crystal; symmetry; case; experimental value; functional; remark; result
CuInO₂; R3m, No. 160; -; CuInO2 (R-3m): volume = 13.60 Å³/atom (diffraction); PBE; -; V/N 14.3 A^3/atom
NiHI; P6₃/mmc, No. 194; under uniaxial strain of +1.5% in the [0001] direction; -; PBE; -; average lateral strain -0.189 %
ZnO; -; under uniaxial strain of -0.5% in the [0001] direction; unstrained ZnO (P63mc): band gap = 3.44 eV (0 K, direct); GW (G0W0 from LDA); -; computed energy band gap 2.22 eV
ordered Si₀.₅Ge₀.₅; R-3m, No. 166; -; Si0.5Ge0.5 (alloy, amorphous): optical gap = 1.43 eV (film, hydrogenated a-Si,Ge:H, about 50 at.% Ge, magnetron sputtered, Tauc plot); PBE; -; computed energy band gap 0.37 eV
Ga3AlN4; P3m1; +2% uniaxial strain along [0001], other dimensions held; -; PBE; -; "lowest zone-centre optic mode frequency (negative when imaginary) 107.9 cm^-1; ⟨ε∞⟩ 5.660; mean long-wavelength refractive index 2.379"
Co₂Cu; I4/mcm, No. 140; under 12 GPa; -; PBEsol; -; computed energy band gap 0.00 eV
Hg2Cd3S4Se; R3m; on the lattice of Hg2Zn3S4Se; -; WC; -; computed energy band gap 0.00 eV
ordered HfSe₁.₅S₁.₅; -; free-standing 2D crystal; -; PBE+SOC; doubtful; E_vac − E_VBM 5.64 eV
MgHg2S3; P3m1; -; -; SevenNet-l3i5 (machine-learned potential); without LO-TO splitting; highest optical phonon frequency at Γ 325 cm^-1
CoNiSnSi; P4mm, No. 99; -1.5% (001) biaxial strain, out-of-plane dimension fixed; -; LDA; -; "mean nearest-neighbour distance 2.313 Å; d_min(Sn–first shell) 2.489 Å; d_max from Sn to its first coordination shell 3.158 Å"
AuCuSnBi; P3m1, No. 156; -; -; rev-vdW-DF2; -; "electronic density of states near the Fermi level (within about 0.2 eV) 0.457 states/eV per atom; average Fermi velocity 7.894 10⁵ m/s"
Sn2GeSiO8; I-4; -; -; MACE-MPA-0 (machine-learned potential); -; lowest zone-centre optic mode frequency (negative when imaginary) 90.15 cm^-1
InN; -; under uniaxial strain of +1.5% in the [1-100] direction; unstrained InN (wurtzite, P63mc): band gap = 0.7 eV (298 K, approximate); HSE06; -; computed energy band gap 0.45 eV
monoclinic LaBO₃; -; -; -; r2SCAN+rVV10; doubtful: it includes the strain energy of another functional's geometry; E_form -3.41 eV atom⁻¹
ZnHfSb₂; R3m, No. 160; -; -; PBEsol; doubtful: the gap is so narrow that the bands may be inverted; CBM effective mass 1.04 m₀
In₂AlGaP₄; Pm, No. 6; -; -; PBE; -; E_form -0.35 eV atom⁻¹
C15 TaV₂; Fd-3m, No. 227; -; volume = 15.29 Å³/atom (diffraction); MACE-MPA-0 (machine-learned potential); -; V/N 15.1 A^3/atom
L10 NiFe; P4/mmm; -; Fe0.5Ni0.5 (alloy, Fm-3m): saturation moment per atom = 1.56 μB (single crystal, 300 K, disordered, volume magnetization); WC+SOC; -; net spin moment 1.56 Bohr magnetons per atom
ordered Sn₀.₂₅Si₀.₇₅O₂; Cmmm, No. 65; +2% (001) biaxial strain, out-of-plane dimension fixed; -; PBE; doubtful; elastic strain energy 9.556 meV per atom
Li2NbOsN6; R-3; -; -; PBE; -; computed energy band gap 0.00 eV
ordered Sn₀.₁Ge₀.₇Si₀.₂; R3m, No. 160; (0001) plane strained biaxially by -2%; -; optB88-vdW; -; electronic density of states near the Fermi level (within about 0.2 eV) 0.068 states/eV per atom
PtWS₂Te₂; P3m1, No. 156; -; -; rev-vdW-DF2; -; V/N 22.0 A^3/atom
wurtzite BP; P63mc; -; BP (F-43m): density = 2.89 g/cm³; rev-vdW-DF2; -; "crystal density 2.960 g/cm³; mean nearest-neighbour distance 1.962 Å; cell length a 3.195 Å; lattice parameter c 5.303 Å; shortest interatomic distance involving B 1.962 Å"
PbSbAsO6; P312; -; -; GW (G0W0 from PBE); -; computed energy band gap 3.63 eV
spinel CoGa₂O₄; -; +2% uniaxial deformation along [110], cell otherwise fixed; -; revPBE; -; net spin moment 0.00 Bohr magnetons per atom
SnPtS₄; C2/m, No. 12; (001) plane strained biaxially by +3%; -; optB88-vdW; doubtful; direction-averaged hole mass mh (harmonic mean) 0.824 m₀
ordered Mg₀.₄Zn₀.₆O; R-3m, No. 166; under 9 GPa; Mg0.4Zn0.6O (alloy, wurtzite, P63mc): optical gap = 4.35 eV (film, 298 K, approximate, excitonic absorption edge, barrier layers, optical transmittance); LDA (VWN); -; computed energy band gap 1.90 eV
NiTa2O6; P-1; +1% biaxial strain in the (001) plane; -; PBEsol; doubtful: the result may have an error that comes from the set-up or the analysis; CBM effective mass 3.18 m₀
FeNi₂O₃; P-3m1, No. 164; -; -; vdW-DF-C09; not the ground state; E_form -0.89 eV atom⁻¹
TaWN2; P-6m2; -; -; revTPSS; -; E_form -0.62 eV atom⁻¹
Bi2FeAlO6; R3; +2.4% biaxial strain in the (11-20) plane; -; PBE; doubtful; direction-averaged hole mass mh (harmonic mean) 2.355 m₀
ScNaZr₂O₆; I-42m, No. 121; -; -; optB88-vdW; doubtful: it includes the strain energy of another functional's geometry; E_form -3.39 eV atom⁻¹